First-principles data

WC-type ZrSe(11-20) surface in P-6m2, film thickness 21.2 Å by HSE06 hybrid DFT (remark: doubtful: the gap is so narrow that the bands may be crossed or inverted) -> calculated lowest direct bandgap 0.141 eV
cesium calcium iodide(10-10) surface in R-3c, film thickness 10.0 Å by HSE06 hybrid DFT -> calculated lowest direct bandgap 4.798 eV
ordered Mg0.25Cd0.5Hg0.25Te(11-20) surface in R3m, film thickness 9.2 Å by HISS -> calculated lowest direct bandgap 2.343 eV
InSbTe2(10-10) surface in R-3m, film thickness 6.4 Å by GGA-PBEsol (remark: doubtful: the gap is so narrow that the bands may be crossed or inverted) -> calculated lowest direct bandgap 0.184 eV
SnSi8C(010) surface in Cm, film thickness 3.7 Å by HISS -> calculated lowest direct bandgap 1.713 eV
uranyl fluoride in R-3m, atomically thin sheet, 1 ML by TASK -> calculated lowest direct bandgap 3.021 eV
Cu2O in P43212, (100) surface, 3.7 Å film by HSE06 hybrid DFT (remark: doubtful: a label or description may not fit the structure that was computed) -> calculated lowest direct bandgap 1.598 eV [observed: bulk Cu2O (Pn-3m): band gap = 2.1 eV (direct)]
SrBe2P2 in I4/mmm by mTASK -> calculated lowest direct bandgap 1.897 eV
BeZnTe2(010) surface in Pna21, film thickness 16.5 Å by HSE12 -> calculated lowest direct bandgap 3.353 eV
ordered Cd0.6Zn0.4Se0.2Te0.8(010) surface in Imm2, film thickness 6.6 Å by r2SCAN meta-GGA -> calculated lowest direct bandgap 1.544 eV
ordered Cd0.2Hg0.8S0.4Se0.6(010) surface in Imm2, film thickness 8.5 Å by SOGGA -> calculated lowest direct bandgap 0.718 eV
ordered Ba0.5Sr0.5O(11-20) surface in P-6m2, film thickness 3.6 Å by r2SCAN meta-GGA -> calculated lowest direct bandgap 1.438 eV
SnSe in I4/mmm, (110) surface, 9.1 Å film by HSE06 hybrid DFT -> calculated lowest direct bandgap 1.076 eV [observed: bulk SnSe (orthorhombic (GeS-type, Pnma)): smallest direct gap = 1.07 eV (single crystal, 20 K, photoreflectance)]
magnesium cyanamide(11-20) surface in R-3m, film thickness 9.8 Å by HSE06 hybrid DFT -> calculated lowest direct bandgap 4.817 eV
Mg3S2Se in Immm, (100) surface, 5.6 Å film by HSE12s -> calculated lowest direct bandgap 1.424 eV
KNa2VO4, slab cut parallel to the (100) plane, slab thickness of about 14 Å, surface indexed in the ordered cell by HSE12 -> calculated lowest direct bandgap 5.504 eV
K2PbSnAs2 in P3m1, (11-20) surface, 8.4 Å film by HSE06 hybrid DFT -> calculated lowest direct bandgap 1.186 eV
InRhF6 in C2/m, sheet, 1 layer by HSE12 -> calculated lowest direct bandgap 4.771 eV
YAgSe2(001) surface in P212121, film thickness 13.6 Å by HSE03 -> calculated lowest direct bandgap 2.002 eV
YWN3 in C2/c, (001) surface, 5.8 Å film by GGA-PBEsol -> calculated lowest direct bandgap 1.670 eV
NiTa2S6 in C2/m by HSE12s (remark: doubtful) -> calculated lowest direct bandgap 0.837 eV
BaMgY2O5 in Immm by HSE06 hybrid DFT -> calculated lowest direct bandgap 4.511 eV
KZnSb(11-20) surface in P-6m2, film thickness 11.2 Å by r2SCAN meta-GGA -> calculated lowest direct bandgap 0.976 eV
AgBS2(001) surface in C2/c, film thickness 4.6 Å by GGA-PBEsol -> calculated lowest direct bandgap 2.286 eV
monoclinic ruthenium tetraphosphide(010) surface, film thickness 11.6 Å by HSEsol -> calculated lowest direct bandgap 1.053 eV [observed: bulk RuP4 (r, CdP4 type, P21/c): band gap = 0.38 eV (powder, 300 to 500 K, thermal gap, twice the resistivity activation energy, resistivity vs temperature)]
ordered Ba0.5Sr0.5ZnSn(11-20) surface in P-3m1, film thickness 4.6 Å by HSE06 hybrid DFT -> calculated lowest direct bandgap 0.835 eV
tricalcium aluminate in I4/mmm by r2SCAN+D4 -> calculated lowest direct bandgap 3.312 eV
BaIrO5(010) surface in P-1, film thickness 11.6 Å by HSE12s (remark: doubtful) -> calculated lowest direct bandgap 0.454 eV
FrNaH2(100) surface in P4/nmm, film thickness 18.0 Å by r2SCAN meta-GGA -> calculated lowest direct bandgap 3.030 eV
chalcopyrite MgSnSb2(110) surface, film thickness 9.2 Å by HSE06 hybrid DFT -> calculated lowest direct bandgap 1.205 eV
Ba2BiI in R-3m, (11-20) surface, 12.6 Å film by HISS -> calculated lowest direct bandgap 1.237 eV
TlHClBr(010) surface in Cm, film thickness 7.5 Å by optB88-vdW -> calculated lowest direct bandgap 3.372 eV